Simulation summary

r2SCAN+U gives CrMn2F6 in P42/mnm a largest atomic moment of 4.22 μB, a magnetisation of 0.00 T and a lead of parallel spins over the best other order of -12 meV per magnetic atom.

r2SCAN predicts that W2Fe5Al3 in R-3m has a largest atomic moment of 2.22 μB, a magnetisation of 0.11 T and a size of the spin polarisation at Fermi level of 14 %.

r2SCAN+U predicts that sodium iron trifluoride in Cmcm has a largest atomic moment of 3.47 μB, a magnetisation of 0.00 T and a lead of parallel spins over the best other order of -9 meV per magnetic atom. Measurements on NaFeF3 (Pnma) find an ordered moment of 4.25 μB (for Fe, at 2 K, by neutron diffraction, on a powder).

r2SCAN+U gives Ba2V3O9·H2O in Cm (remark: the magnetic order is undecided) a largest atomic moment of 0.71 μB, a magnetisation of 0.05 T and a lead of parallel spins over the best other order of 0.0 meV per magnetic atom.

r2SCAN+U gives V3Cr5O16 in P1 a largest atomic moment of 2.27 μB, a magnetisation of 0.65 T, a size of the spin polarisation at Fermi level of 100 % and a lead of parallel spins over the best other order of 13 meV per magnetic atom.

r2SCAN+U gives Pd3Mn13Ba8O40 in P2/m (remark: the magnetic order is undecided) a largest atomic moment of 2.67 μB, a magnetisation of 0.31 T and a lead of parallel spins over the best other order of -44 meV per magnetic atom.

r2SCAN gives MnCs2O3 in C2/m a largest atomic moment of 2.07 μB, a magnetisation of 0.00 T and a lead of parallel spins over the best other order of -219 meV per magnetic atom.

PBE gives TiCr2O4F2 in P42/mnm a largest atomic moment of 2.28 μB, a magnetisation of 0.00 T and a lead of parallel spins over the best other order of -9 meV per magnetic atom.

r2SCAN+rVV10 predicts that VO(OH) in Pca21 has a largest atomic moment of 1.51 μB, a magnetisation of 0.71 T and a lead of parallel spins over the best other order of 12 meV per magnetic atom.

r2SCAN gives Mn4H7 in P-43m a largest atomic moment of 2.81 μB, a magnetisation of 2.03 T, a size of the spin polarisation at Fermi level of 65 % and a lead of parallel spins over the best other order of 75 meV per magnetic atom.

r2SCAN+U gives V4MgO5 in P3m1 a largest atomic moment of 2.18 μB, a magnetisation of 0.00 T and a lead of parallel spins over the best other order of -393 meV per magnetic atom.

r2SCAN gives Ga4Ni8FeLa in I4/mcm a largest atomic moment of 2.86 μB, a magnetisation of 0.00 T, a size of the spin polarisation at Fermi level of 0.0 % and a lead of parallel spins over the best other order of -63 meV per magnetic atom.

r2SCAN+U+rVV10 gives MoFeCl6 in P-62m a largest atomic moment of 4.03 μB, a magnetisation of 0.00 T and a lead of parallel spins over the best other order of -94 meV per magnetic atom.

HSE06 predicts that wurtzite manganous oxide in P63mc has a largest atomic moment of 4.02 μB, a magnetisation of 0.00 T and a lead of parallel spins over the best other order of -167 meV per magnetic atom. In the lab, MnO (Fm-3m) shows an ordered moment of 5 μB (for Mn, neutron diffraction).

r2SCAN gives Cr2MnO5 in C2/c a largest atomic moment of 2.42 μB, a magnetisation of 0.00 T and a lead of parallel spins over the best other order of -46 meV per magnetic atom.

PBE gives Th2GdAs2Te in P63/mmc a largest atomic moment of 6.89 μB, a magnetisation of 0.46 T, a size of the spin polarisation at Fermi level of 20 % and a lead of parallel spins over the best other order of 2 meV per magnetic atom.

r2SCAN+rVV10 predicts that Ni2HfS4 in C2/m has a largest atomic moment of 1.31 μB, a magnetisation of 0.00 T and a lead of parallel spins over the best other order of -72 meV per magnetic atom.

r2SCAN predicts that CuNi3N in Pm-3m has a largest atomic moment of 0.31 μB, a magnetisation of 0.23 T, a size of the spin polarisation at Fermi level of 43 % and a lead of parallel spins over the best other order of 9 meV per magnetic atom.

r2SCAN+U gives MnCa4O5 in C2/m a largest atomic moment of 4.35 μB, a magnetisation of 0.00 T and a lead of parallel spins over the best other order of -2 meV per magnetic atom.

r2SCAN gives Mn3Li5P4 in Pban a largest atomic moment of 3.75 μB, a magnetisation of 0.00 T, a size of the spin polarisation at Fermi level of 0.0 % and a lead of parallel spins over the best other order of -249 meV per magnetic atom.

r2SCAN+rVV10 gives nickel sulphide in Fm-3m a largest atomic moment of 1.22 μB, a magnetisation of 0.00 T, a size of the spin polarisation at Fermi level of 0.0 % and a lead of parallel spins over the best other order of -248.7 meV per magnetic atom. As measured, NiS (NiAs type, P63/mmc) has an ordered moment of 1.7 μB (for Ni, low-temperature phase, approximate).

r2SCAN+rVV10 gives tetragonal cobalt monoselenide a largest atomic moment of 1.59 μB, a magnetisation of 0.00 T, a size of the spin polarisation at Fermi level of 0.0 % and a lead of parallel spins over the best other order of -74 meV per magnetic atom.

r2SCAN+U predicts that CuNi2O3 in Immm has a largest atomic moment of 1.64 μB, a magnetisation of 0.00 T and a size of the spin polarisation at Fermi level of 0.0 %.

r2SCAN gives KCuCr2S4 in C2 (remark: the magnetic order is undecided) a largest atomic moment of 2.82 μB, a magnetisation of 0.49 T and a lead of parallel spins over the best other order of 0.0 meV per magnetic atom.